DFT results

When the (001) face of SnBa3O5 (space group P4/mmm) is calculated with r²SCAN, the specific surface energy is 0.54 J m⁻². We ran RPBE on the (110) face of Cr3O5 (space group Cmcm) and found that its RPBE ΔE_ads(*H) is -0.48 eV, its adsorption energy of OH calculated with the RPBE functional is 0.11 eV and its DFT-RPBE adsorption energy of atomic hydrogen minus that of OH is -0.59 eV. When the (10-12) face of Hf2ScN (space group P3m1) is calculated with r²SCAN, the specific surface energy is 1.88 J m⁻². We ran r²SCAN on Ta5Hf4Si6N18 (space group C2/m) and found that its rigidity modulus is 98 GPa and its modulus of elasticity is 232 GPa. When the (100) face of ZrSiSe (space group P4/nmm) is calculated with r²SCAN (remark: on (100), next to Si and Zr), the r²SCAN barrier height Eb for dissociative chemisorption of gaseous H2 is 0.03 eV, the dissociation barrier of adsorbed H2 (r2SCAN) is 0.25 eV, the transition-state energy ETS for dissociative adsorption of H2 (r²SCAN) is 0.03 eV and the r2SCAN dissociative adsorption energy of H2 (adjacent fragments) is -0.83 eV. When Cd2Si2SbAs3 (space group C2) is calculated with r²SCAN, the calculated bandgap energy is 0.76 eV. Experimentally, SiO2 (P42/mnm) has an optical gap of 8.75 eV (single crystal, 290 K, optical absorption threshold). When rutile-type SiO2 is calculated with HSE06, the calculated bandgap energy is 7.77 eV. We ran r²SCAN on Pd6YCa (space group Fm-3m) and found that its formation energy is -0.69 eV/atom. When AlCsSi4Te10 (space group I-4) is calculated with r²SCAN, the ρ is 3.45 g/cc, the energy relative to competing phases is 14 meV/atom and the cohesive energy is 3.17 eV/atom. We ran HSE06 on SnPd2Ca (space group P63/mmc) and found that its calculated bandgap energy is 0.00 eV. Measurements on AlMgBO4 (sinhalite, Pnma) find a density of 3.48 g/cm³ (specific gravity). When AlMgBO4 (space group Pc) is calculated with r²SCAN, the ρ is 3.48 g/cc and the cohesive energy is 6.26 eV/atom. We ran r²SCAN on Ni2Ge (space group P21/m) and found that its rigidity modulus is 49 GPa and its modulus of elasticity is 135 GPa.